Task: estimate the r²SCAN+D3(BJ) result for ZrTi4S10 (P-3m1).
Answer: unit-cell parameter a 3.464 Å and unit-cell edge length c 28.58 Å

Task: estimate the r2SCAN result for Ni₄PdV (#216).
Answer: unit-cell parameter a 6.530 Å, mass density 9.355 g cm⁻³, mean NN distance 2.439 Å and average distance d_avg from Pd to the 16 nearest atoms 2.737 Å

Task: estimate the r2SCAN result for a hafnium dopant on a silver site (Hf_{Ag}) in chalcopyrite AgAlS₂ (on 1 of 8 sublattice sites).
Answer: unit-cell parameter a 5.740 Å, unit-cell edge length c 10.35 Å, average nearest-neighbor distance at the 4-coordinate dopant site 2.535 Å and atomic volume change ΔΩ/Ω0 0.388 %

Task: estimate the r2SCAN result for a carbon dopant on a nitrogen site (C_{N}) (site 2 of 5) in Al₅GaN₅P (#8) (on 1 of 15 sublattice sites).
Answer: unit-cell parameter a 11.97 Å, b 3.184 Å, unit-cell edge length c 7.787 Å, average nearest-neighbor distance at the 4-coordinate dopant site 1.923 Å and atomic volume change ΔΩ/Ω0 0.215 %

Q: What does r2SCAN give for Mn substituting for Al in double perovskite Sr2AlTaO6 (Fm-3m) (1 in 4)?
A: The unit-cell parameter a is 7.830 Å, the average nearest-neighbor distance at the 6-coordinate dopant site is 1.970 Å and the atomic volume change ΔΩ/Ω0 is 1.396 %.

Q: What does r2SCAN give for AgAlY (#157)?
A: The unit-cell parameter a is 7.224 Å and the unit-cell edge length c is 4.231 Å.

Q: What does rVV10 give for an aluminum dopant on a germanium site (Al_{Ge}) (site 1 of 3) in CaGe₃S₄ (#6) (8.33% Al-doped)?
A: The unit-cell parameter a is 4.062 Å, the b is 3.868 Å, the unit-cell edge length c is 11.22 Å, the average nearest-neighbor distance at the 6-coordinate dopant site is 2.546 Å and the atomic volume change ΔΩ/Ω0 is -1.887 %.

Q: What does r2SCAN give for Nb substituting for Ta (14-fold site) in Zr2Ta3Ge4 (P21/c) (1 in 12)?
A: The unit-cell parameter a is 6.980 Å, the b is 6.968 Å, the unit-cell edge length c is 6.855 Å, the average nearest-neighbor distance at the 14-coordinate dopant site is 2.983 Å and the atomic volume change ΔΩ/Ω0 is 0.099 %.

Q: What does r2SCAN give for Ge substituting for P in K4BeP2 (R-3m) (1 in 14)?
A: The unit-cell parameter a is 5.586 Å, the unit-cell edge length c is 25.31 Å, the average distance from the dopant site to its nearest neighbor is 2.157 Å and the atomic volume change ΔΩ/Ω0 is 1.200 %.

Task: estimate the r2SCAN result for a scandium dopant on a zirconium site (Sc_{Zr}) in Pt₃RhSi₄Zr₂ (#115) (on 1 of 8 sublattice sites).
Answer: unit-cell parameter a 3.866 Å, unit-cell edge length c 10.64 Å, average nearest-neighbor distance at the 12-coordinate dopant site 3.026 Å and atomic volume change ΔΩ/Ω0 0.023 %

Task: estimate the HSE06 result for a hydrogen dopant on an oxygen site (H_{O}) (site 2 of 5) in O₂Si (#36) (on 1 of 16 sublattice sites).
Answer: unit-cell parameter a 8.955 Å, b 10.22 Å, unit-cell edge length c 8.791 Å, average nearest-neighbor distance at the 2-coordinate dopant site 1.773 Å and atomic volume change ΔΩ/Ω0 2.165 %

Task: estimate the r2SCAN result for an iron dopant on a germanium site (Fe_{Ge}) in Ge₂Hf₃ (#127) (on 1 of 12 sublattice sites).
Answer: unit-cell parameter a 7.091 Å, unit-cell edge length c 3.711 Å, average nearest-neighbor distance at the 9-coordinate dopant site 2.702 Å and atomic volume change ΔΩ/Ω0 -0.489 %

Task: estimate the r2SCAN result for Ba₃Ca₈Sr₃ (#2).
Answer: unit-cell parameter a 5.847 Å, b 11.02 Å and unit-cell edge length c 12.46 Å

Task: estimate the PBEsol result for a (001) thin film of InTi₃ (~10 Å thick ({10-10} of the parent hexagonal lattice)).
Answer: unit-cell parameter a 4.739 Å, b 5.655 Å, mean NN distance 2.797 Å and vertical height h between the lowest and highest atoms 8.855 Å

Task: estimate the r²SCAN+D3(BJ) result for Ta2CrS6 (C2/m).
Answer: unit-cell parameter a 15.42 Å, b 3.388 Å, unit-cell edge length c 7.127 Å, mass density 5.672 g cm⁻³, mean NN distance 2.396 Å and β angle of the conventional unit cell 107.6 degrees

Q: What does r2SCAN give for AgAl₅ (#164)?
A: The unit-cell parameter a is 2.859 Å, the unit-cell edge length c is 13.68 Å, the mass density is 4.161 g cm⁻³, the mean NN distance is 2.814 Å and the shortest interatomic distance d_min is 2.812 Å.

Q: What does r2SCAN give for Mg₃O₄Zn (#12)?
A: The unit-cell parameter a is 17.95 Å, the b is 3.480 Å and the unit-cell edge length c is 6.014 Å.

Task: estimate the PBEsol result for a phosphorus dopant on an oxygen site (P_{O}) (next to 2 Cu and 1 V) in Cu₂MgO₈V₂ (#12) (on 1 of 16 sublattice sites) (remark: not the ground state).
Answer: unit-cell parameter a 9.999 Å, b 5.661 Å, unit-cell edge length c 6.009 Å, average nearest-neighbor distance at the 3-coordinate dopant site 2.232 Å and atomic volume change ΔΩ/Ω0 -1.072 %

Q: What does PBEsol give for a tellurium dopant on a selenium site (Te_{Se}) (next to 1 Nb and 2 Se) in a sheet of NbSe₅ (on 1 of 30 sublattice sites)?
A: The unit-cell parameter a is 3.467 Å, the b is 12.54 Å, the vertical height h between the lowest and highest atoms is 4.782 Å, the average nearest-neighbor distance at the 3-coordinate dopant site is 2.721 Å and the change in the in-plane area per atom is 1.074 %.

Q: What does PBEsol give for a (11-20) film of Rb2YScS4 (about 8 Å thick)?
A: The unit-cell parameter a is 6.777 Å, the b is 15.04 Å, the mean NN distance is 2.693 Å and the vertical height h between the lowest and highest atoms is 6.721 Å.

Task: estimate the r2SCAN result for Cs2Li2TiO4 (P-1).
Answer: unit-cell parameter a 5.796 Å, b 5.904 Å and unit-cell edge length c 9.384 Å
In the lab, Cs2Li2TiO4 (P-1) shows a = 5.826 Å (powder, Guinier-Simon X-ray diffraction, on the paper's own axes).

Task: estimate the r2SCAN result for a lithium dopant on a gold site (Li_{Au}) in AuCrPd₂ (#123) (on 1 of 8 sublattice sites).
Answer: unit-cell parameter a 4.004 Å, unit-cell edge length c 3.817 Å, average nearest-neighbor distance at the 12-coordinate dopant site 2.749 Å and atomic volume change ΔΩ/Ω0 -0.869 %

Task: estimate the r2SCAN result for Rb substituting for Sr in SrHOI (C2/m) (1 in 8).
Answer: unit-cell parameter a 12.48 Å, b 4.337 Å, unit-cell edge length c 7.764 Å, average nearest-neighbor distance at the 3-coordinate dopant site 2.809 Å and atomic volume change ΔΩ/Ω0 3.624 %

Task: estimate the HSE06 result for a niobium dopant on a vanadium site (Nb_{V}) (site 3 of 3) in Ba₂O₉V₃ (#4) (on 1 of 6 sublattice sites).
Answer: unit-cell parameter a 8.523 Å, b 5.974 Å, unit-cell edge length c 9.385 Å, average distance from the dopant site to its nearest neighbor 1.901 Å and atomic volume change ΔΩ/Ω0 2.698 %